| Crystal | Space group | Functional | Atomic volume [Å³ per atom] | expt. |
|---|---|---|---|---|
| LaIrP | I41md | PBE | 20.8 | - |
| tetragonal LaAl2Ge2 | I4/mmm | PBE | 20.8 | LaAl2Ge2 (P-3m1): volume 22.43 Å³/atom (diffraction) |
| LiSiBO4 | Pc | r2SCAN | 9.4 | LiSiBO4 (I-4): volume 9.29 Å³/atom (diffraction) |
| tetragonal CaBeGe | P4/nmm | r2SCAN | 18.6 | - |
| Cs4Sb2O5 | Cm | r2SCAN | 27.4 | - |
| rhombohedral Ba3Ag4S5 | R-3m | r2SCAN+rVV10 | 25.1 | - |
| monoclinic AcAsO4 | P21/c | r2SCAN | 14.9 | - |
| Co2PtCu | R-3m | r2SCAN | 12.2 | - |
| hexagonal SrPd5 | P6/mmm | r2SCAN | 18.6 | volume 18.37 Å³/atom (diffraction) |
| CuNb3PS4 | Pmm2 | r2SCAN | 17.8 | - |
| orthorhombic Er2Ni2Ga | Immm | r2SCAN | 17.7 | - |
| orthorhombic CoNiP | Pnma | r2SCAN | 10.6 | - |
| CsCl-type TiRu | - | r2SCAN | 14.4 | volume 14.47 Å³/atom (diffraction) |
| PrNb6Sn6 | P6/mmm | r2SCAN | 21.6 | - |
| tetragonal TlSn2Cl5 | I4/mcm | r2SCAN+rVV10 | 27.1 | - |
| CsLiTl2O4 | P2/m | r2SCAN | 15.6 | - |